DFT results

Zn2CuTa (P4/mmm) | HISS | calculated Eg: 0.00 eV
GePb2C2Sn (P3m1) | DFT (PBEsol) | lowest zone-centre optic mode frequency (negative when imaginary): 30.68 1/cm
NaBaAgSnSe4 (I-4) | r²SCAN+rVV10 | electron effective mass: 0.25 m_0
LiAlSe2 (P-3m1) | DFT-LDA | E_form: -1.08 eV/atom
PtTiS3Se (P3m1), +1.6% isotropic strain within the (0001) plane | r²SCAN+D3(BJ) (remark: without LO-TO splitting) | highest Γ-point phonon frequency: 345 1/cm
Ta2CrCo (I4/mmm) | HSE06 hybrid DFT | calculated Eg: 0.00 eV
Rb2TlInO4 (P2/m), +2% biaxial strain in the (010) plane | DFT (PBEsol) | calculated Eg: 1.19 eV
eta-Sn4Au (Ccce) | MACE-MPA-0 (machine-learned potential) | volume per atom: 26.2 Å3/atom [experiment: Sn4Au (Aea2): volume = 24.84 Å³/atom (diffraction)]
InNa3P2 (Ibam) | r²SCAN+D4+SOC | electron effective mass: 0.16 m_0
PbMnF6 (R-3m) | r²SCAN+rVV10 | volume per atom: 12.4 Å3/atom
AgCuCdSnS4 (I-4) | DFT-LDA | E_form: -0.45 eV/atom
BaPtSnGe2 (I4mm) | HSE06 hybrid DFT | lowest zone-centre optic mode frequency (negative when imaginary): 76.98 1/cm